First-principles data

LDA predicts that InAl2P3 [P3m1] (+2% uniaxial strain along [1-100]) has an average volume per atom of 22.0 Å³/atom.
CHGNet 0.3.0 (machine-learned potential) predicts that GeSi3 [P2_1/m] has an average volume per atom of 21.3 Å³/atom.
PBEsol predicts that CaSrZr2O6 [P4/mmm] (at 20 GPa) has an average volume per atom of 12.7 Å³/atom.
PBE predicts that In4Al2P3Sb3 [P3m1] has an average volume per atom of 29.4 Å³/atom.
PET-OMat-S (machine-learned potential) predicts that Cu2CoSnSe4 [Fmm2] (at 4.5 GPa) has an average volume per atom of 21.8 Å³/atom. When Cu2CoSnSe4 (I-42m) at ambient pressure is measured, the volume is 22.72 Å³/atom (diffraction).
PBE gives Sn6Ge3Si [R3m] (+1.6% biaxial strain in the (0001) plane) an average volume per atom of 31.8 Å³/atom.
PBE predicts that Dy2RhCoZn2 [Pnma] has an average volume per atom of 18.2 Å³/atom.
PBE predicts that TiSiO4 [I41md] (+1.5% biaxial strain in the (100) plane) has an average volume per atom of 9.6 Å³/atom.
r2SCAN predicts that Cs2SnBrI5 [I4mm] has an average volume per atom of 44.8 Å³/atom.
PET-OMAD-S (machine-learned potential) gives Ga5AlN6 [Cm] an average volume per atom of 11.2 Å³/atom.
PET-OMat-S (machine-learned potential) gives CoNi3Si4 [R3] an average volume per atom of 11.2 Å³/atom.
PET-OMAD-S (machine-learned potential) gives Pb3SnS2Se2 [Pmmm] an average volume per atom of 26.6 Å³/atom.
PET-OMAD-S (machine-learned potential) predicts that A-lanthana (-1.5% biaxial strain in the (0001) plane) (remark: doubtful: it relaxed to a cell whose proportions differ from the given one's by over 8%) has an average volume per atom of 15.7 Å³/atom. As measured, unstrained La2O3 (Ia-3) has a volume of 18.62 Å³/atom (diffraction).
PBEsol predicts that hcp iridium (-1% biaxial strain in the (0001) plane) has an average volume per atom of 14.0 Å³/atom. When unstrained Ir (Fm-3m) is measured, the volume is 14.15 Å³/atom (diffraction).
PBE predicts that GaVO4 (gallium vanadate) [Cmmm] has an average volume per atom of 10.2 Å³/atom.
PET-OMat-S (machine-learned potential) gives IrMoO4 [Cmmm] (remark: not the ground state) an average volume per atom of 11.4 Å³/atom.
PET-OMAD-S (machine-learned potential) gives Ba3Mo2O7 [I4/mmm] (-1% biaxial strain in the (110) plane) an average volume per atom of 14.1 Å³/atom.
TPSS predicts that In3PAsSb [Imm2] (-0.75% biaxial strain in the (001) plane) has an average volume per atom of 30.1 Å³/atom.
PBEsol predicts that CdAl2HfO6 [P-3m1] (-1.5% biaxial strain in the (0001) plane) has an average volume per atom of 11.1 Å³/atom.
PBE gives HfTi3Si8 [Imm2] an average volume per atom of 14.9 Å³/atom.
PBEsol predicts that La2AgCuSi2 [P-6m2] (-0.8% uniaxial strain along [0001]) has an average volume per atom of 21.8 Å³/atom.
PET-MAD-S 1.6 (machine-learned potential) predicts that HgZnS2 [P3m1] has an average volume per atom of 22.7 Å³/atom.
PBEsol gives HfZrMo2O8 [C222] an average volume per atom of 13.4 Å³/atom.
PET-OMat-S (machine-learned potential) gives RuCoNi [P3m1] an average volume per atom of 12.0 Å³/atom.